Calculated properties

Compound & Space group & Case & Method & Remark & Result & expt. \\
\hline
sinoite (disilicon dinitride oxide) & - & at 20 GPa & revPBE+D3 & - & calculated Eg (direct) 6.189 eV & - \\
Hf4CP4 & I4/mmm & - & PBEsol & - & unit-cell parameter a 4.554 angstrom; unit-cell edge length c 20.23 angstrom; density 6.729 g/cm³; mean nearest-neighbour (NN) spacing 2.426 angstrom; min. Hf–1NN distance 2.277 angstrom; distance from hafnium to the furthest atom in its first coordination sphere 2.516 angstrom & - \\
CuAu I & - & - & r²SCAN & - & D(E) averaged from about 0.2 eV below to about 0.2 eV above EF 0.273 states/eV per atom & - \\
boron phosphide & P6₃/mmc & - & rev-vdW-DF2 & - & unit-cell parameter a 3.210 angstrom; unit-cell edge length c 7.097 angstrom; density 2.191 g/cm³; mean nearest-neighbour (NN) spacing 1.853 angstrom & BP (F-43m): density 2.971 g/cm³ \\
zirconium germanate & I4̄m2 & +4.5% biaxial strain in the (110) plane & MACE-MPA-0+D3(BJ) (machine-learned potential) & - & total energy per atom referenced to zero strain 32.41 meV atom⁻¹; average in-plane stress (σxx + σyy)/2 (tensile > 0) 8.750 GPa & - \\
Hf₄PtSi₃ & Pm & - & MS2 & - & D(E) averaged from about 0.2 eV below to about 0.2 eV above EF 0.560 states/eV per atom & - \\
AuCu3-type YPt₃ & - & - & PBEsol & doubtful & D(E) averaged from about 0.2 eV below to about 0.2 eV above EF 0.659 states/eV per atom; mean magnitude of the group velocity on the Fermi surface 4.139 10⁵ m/s & - \\
KLi₂AuO₂ & Ama2 & - & PBE & - & average electron effective mass 1.30 m0 & - \\
CdZn₃O₄ & P1 & - & MACE-MPA-0+D3(BJ) (machine-learned potential) & - & mean atomic volume 13.2 Å³ per atom & - \\
ScGe₂SbSe₅ & P3m1 & - & r²SCAN & - & calculated energy gap 0.69 eV & - \\
TiBrCl & Fddd & - & PET-OMat-S (machine-learned potential) & - & enthalpy of formation -1.10 eV atom⁻¹ & - \\
Sn₂SSe & R3̄m & - & LDA & - & lowest ω_opt(Γ) (< 0 if imaginary) 39.00 1/cm & - \\
TiMoSi₄ & Amm2 & -1.6% uniaxial strain along [100] & PBEsol & - & D(E) averaged from about 0.2 eV below to about 0.2 eV above EF 0.592 states/eV per atom; total energy per atom referenced to zero strain 1.553 meV atom⁻¹; σ_uniaxial (tensile > 0) -2.299 GPa & - \\
Y3LuSi6N8O6 & Cm & - & MACE-MPA-0 (machine-learned potential) & - & mean atomic volume 11.9 Å³ per atom & - \\
Ti₃InC & Pm3̄m & on the lattice of Sc3InC & PBEsol & - & bulk modulus K 56 GPa & - \\
TiSi & Cmmm & +1.5% biaxial strain in the (001) plane & PBE & without LO-TO splitting & top zone-centre optical mode 349 1/cm & - \\
Sn₅Si₃ & P3m1 & - & PET-OMAD-S (machine-learned potential) & - & mean atomic volume 28.7 Å³ per atom & - \\
MgCdHF₃ & Cmcm & at 12 GPa & PBE0@PBE & - & calculated energy gap 7.22 eV & - \\
1T'-molybdenum ditelluride & - & +2% biaxial strain in the (001) plane & LDA & - & D(E) averaged from about 0.4 eV below to about 0.4 eV above EF 0.378 states/eV per atom; total energy per atom referenced to zero strain 9.126 meV atom⁻¹; average in-plane stress (σxx + σyy)/2 (tensile > 0) 2.898 GPa & - \\
SrCeO3 & P3m1 & -1% biaxial strain in the (0001) plane & PBEsol+U & - & mean atomic volume 14.9 Å³ per atom & - \\
Mn₂OTe & P3m1 & - & HSE06 & - & net magnetization 2.34 μB/atom & - \\
Be5Hf & P6/mmm & +3% shear strain between [1-100] and [0001] & LDA & - & D(E) averaged from about 0.2 eV below to about 0.2 eV above EF 0.227 states/eV per atom; total energy per atom referenced to zero strain 4.765 meV atom⁻¹; shear stress 5.245 GPa & - \\
CuSnO₂ & P4/nmm & - & SCAN & doubtful: it includes the strain energy of another functional's geometry & enthalpy of formation -1.00 eV atom⁻¹ & - \\
KZnP & P6₃/mmc & -1% biaxial strain in the (0001) plane & PBE & - & unit-cell parameter a 4.053 angstrom; unit-cell edge length c 10.27 angstrom; density 3.079 g/cm³; mean nearest-neighbour (NN) spacing 2.718 angstrom; min. K–1NN distance 3.474 angstrom; distance from potassium to the furthest atom in its first coordination sphere 3.474 angstrom & unstrained KZnP (P63/mmc): a = 4.09, c = 10.14 Å (diffraction) \\
Mg₂ZnCdO₄ & P4̄m2 & +2% uniaxial strain along [110] & PBE+D3 & - & average electron effective mass 0.25 m0 & - \\
SiGe & P21/m & +1% biaxial strain in the (001) plane & MACE-MPA-0 (machine-learned potential) & - & lowest ω_opt(Γ) (< 0 if imaginary) 91.20 1/cm & - \\
SrAl2PbO6 & P4/mmm & at 12 GPa & PW91 & - & D(E) averaged from about 0.2 eV below to about 0.2 eV above EF 0.534 states/eV per atom & - \\
Ca2SnTiO6 & Pmm2 & - & LDA & doubtful: it includes the strain energy of another functional's geometry & enthalpy of formation -2.99 eV atom⁻¹ & - \\
westerveldite (iron arsenide) & - & +1.2% biaxial strain in the (010) plane & WC & doubtful & D(E) averaged from about 0.2 eV below to about 0.2 eV above EF 0.259 states/eV per atom & - \\
Sc₂GaN₃ & P3̄m1 & - & PBE & - & lowest ω_opt(Γ) (< 0 if imaginary) 109.1 1/cm & - \\
Na₃Cl₂Br & P6̄m2 & - & PBE+D3(BJ) & doubtful: it includes the strain energy of another functional's geometry & enthalpy of formation -1.87 eV atom⁻¹ & - \\
3C-silicon carbide & F4̄3m & -2% biaxial strain in the (001) plane & Tersoff (force field) & - & mean atomic volume 10.1 Å³ per atom & unstrained SiC (F-43m): volume 10.35 Å³/atom (diffraction) \\